Calculated properties

In experiments on AsI3 (R-3), the refractive index is 2.59 (at 589 nm, greatest principal value). According to r2SCAN, of the electrons alone, rhombohedral AsI3 [R-3, No. 148] has an index of refraction (n) of 2.466 and an optical birefringence of 0.313. At the r2SCAN, of the electrons alone, at long wavelengths level, calcite LuBO3 [R-3c] shows an index of refraction (n) of 1.809 and an optical birefringence of 0.082. Measurements on MoS2 (hexagonal, P63/mmc) find a refractive index of 4.7 (at 589 nm, single value for anisotropic crystal). Measurements on MoS2 (layered, uniaxial, P63/mmc) find a size of the birefringence of 1.34 (at 1550 nm, optically negative, spectroscopic ellipsometry). According to r2SCAN, of the electrons alone, 1T'''-MoS2 [P31m, No. 157] has an index of refraction (n) of 4.278 and an optical birefringence of 2.114. At the r2SCAN, of the electrons alone, at long wavelengths level, C2 Mg3 N4 O1 [P-3m1, No. 164] shows an index of refraction (n) of 1.784 and an optical birefringence of 0.383. At the r2SCAN, of the electrons alone, at long wavelengths level, As8P8Te4 [P-1] shows an index of refraction (n) of 2.846 and an optical birefringence of 0.440. At the r2SCAN, of the electrons alone, at long wavelengths level, Ag1 Al5 S8 [F-43m, No. 216] shows an index of refraction (n) of 2.440 and an optical birefringence of 0.000. According to r2SCAN, of the electrons alone, at long wavelengths, Cu3 K1 Na2 Te3 [P-6m2, No. 187] has an index of refraction (n) of 2.684 and an optical birefringence of 0.753. At the r2SCAN, of the electrons alone, at long wavelengths level, Al5 Be4 In3 S16 [Pm, No. 6] shows an index of refraction (n) of 2.483 and an optical birefringence of 0.034.